DFT results

Crystal & Space group & System & Theory & Result & observed \\
\hline
GaSi3Sn4Bi4 & Cm & - & DFT-HSE06 & theoretical electronic band gap 0.00 eV & - \\
KRhTe2 (10-10) surface & P-3m1 & 14.1 Å thin film & DFT-PBEsol & E_surf 0.46 J/m^2 & - \\
CrHf2N3 (001) surface & I4/mmm & 13.1 Å thin film & MS-B86bl & WF 1.87 eV & - \\
Ni2SnZr2 & P4_2/mnm & - & DFT-PBEsol & cell volume per atom 16.6 Å³/atom & Ni2SnZr2 (P4/mbm): volume 17.05 Å³/atom (diffraction) \\
Bi2Cs2K2Zn & R-3m & - & DFT-r2SCAN & cell volume per atom 49.6 Å³/atom & - \\
TiMo4 & R-3m & (0001) surface, 13.6 Å film & MGGAC & WF 4.00 eV & - \\
Ag2BBaSe4 & I-42m & C incorporated on the B sublattice (C_B), 1 in every 4 substituted & v2-sregTM & electronic density of states near the Fermi level (within about 0.4 eV) 0.317 states/eV per atom & - \\
InPd2 & C2/m & neutral interstitial B atom (B_i), 36 atoms per supercell & DFT-r2SCAN & electronic density of states near the Fermi level (within about 0.4 eV) 0.325 states/eV per atom & - \\